First-principles data

r²SCAN gives CoPtAl$_2$ (space group No. 26) (on the lattice of CoCuAl2) a magnetic moment per atom of 0.29 μB per atom. r2SCAN+rVV10 gives MnCN$_2$ (space group No. 166) a magnetic moment per atom of 0.00 μB per atom. HSE06 gives CoTiNi$_2$N (space group No. 123) (on the lattice of CoPtNi2N) (remark: doubtful) a magnetic moment per atom of 0.12 μB per atom. PBEsol gives CaMn$_2$Si$_2$N (space group No. 139) (remark: not the ground state) a magnetic moment per atom of 0.32 μB per atom. LDA+U predicts that MnPd$_2$PtO$_6$ (space group No. 65) (+1.5% biaxial strain in the (001) plane) has a magnetic moment per atom of 0.45 μB per atom. PBEsol gives NiRhF$_6$ (space group No. 148) (on the lattice of ZnRhF6) a magnetic moment per atom of 0.37 μB per atom. AM05 gives FePt (space group No. 129) a magnetic moment per atom of 1.54 μB per atom. As measured, FePt (L1_0, P4/mmm) has a saturation moment per atom of 1.7 μB (approximate value, magnetometry). HSE12 predicts that Y$_2$Mn$_2$IrRuGe$_4$ (space group No. 21) has a magnetic moment per atom of 0.72 μB per atom. PBEsol predicts that MgPt$_2$Ni (space group No. 65) has a magnetic moment per atom of 0.01 μB per atom. HSE06 gives CrCo3 (space group Pm-3m) (on the lattice of CrPd3) a magnetic moment per atom of 1.46 μB per atom. LDA predicts that BaCoIrCu (space group No. 8) has a magnetic moment per atom of 0.30 μB per atom. HSEsol gives RbFeIrAs$_2$ (space group No. 119) (remark: doubtful: it relaxed to a cell whose proportions differ from the given one's by over 8%) a magnetic moment per atom of 0.53 μB per atom. PBEsol gives BaTiMnAs$_2$O (space group No. 47) a magnetic moment per atom of 0.49 μB per atom. r²SCAN gives Mn$_5$Hg$_2$S$_6$Se (space group No. 44) (remark: not the ground state) a magnetic moment per atom of 1.79 μB per atom. LDA gives K2VMnF6 (space group Fm-3m) a magnetic moment per atom of 0.20 μB per atom. PBEsol predicts that L21 CrCo$_2$Al (-1% biaxial strain in the (001) plane) has a magnetic moment per atom of 0.75 μB per atom. Experiment gives unstrained CrCo2Al (L2_1, Fm-3m) a saturation moment per atom of 0.375 μB (polycrystal, annealed 1200 K, 24 h). PBEsol predicts that FeCo3Ga4 (space group P4/mmm) (remark: doubtful) has a magnetic moment per atom of 0.02 μB per atom. HSE06 gives CoPt$_2$Ni (space group No. 10) (+1.2% biaxial strain in the (001) plane) a magnetic moment per atom of 0.88 μB per atom. PBEsol predicts that Gd$_3$ScS (space group No. 221) has a magnetic moment per atom of 4.48 μB per atom. PBEsol gives rhombohedral BiFeO$_3$ (+2% biaxial strain in the (10-10) plane) a magnetic moment per atom of 0.00 μB per atom. When BiFeO3 (perovskite) is measured, the saturation moment per atom is 0.01 μB (in a saturating field, 5 K, weak ferromagnetism of canted antiferromagnet, epitaxial film, SQUID magnetometry). WC predicts that tetrataenite (NiFe) has a magnetic moment per atom of 1.63 μB per atom. In experiments on Fe0.5Ni0.5 (alloy, Fm-3m), the saturation moment per atom is 1.65 μB (magnetisation). PBEsol+SOC gives MgMnPt4Au2N2 (space group I4/mmm) (remark: not the ground state) a magnetic moment per atom of 0.36 μB per atom. rVV10 gives ZrTiVS$_6$ (space group No. 8) a magnetic moment per atom of 0.11 μB per atom. PBEsol predicts that CePdSb (space group No. 194) has a magnetic moment per atom of 0.33 μB per atom. As measured, CePdSb (hexagonal) has a saturation moment per atom of 0.4 μB (4.2 K, magnetization isotherm).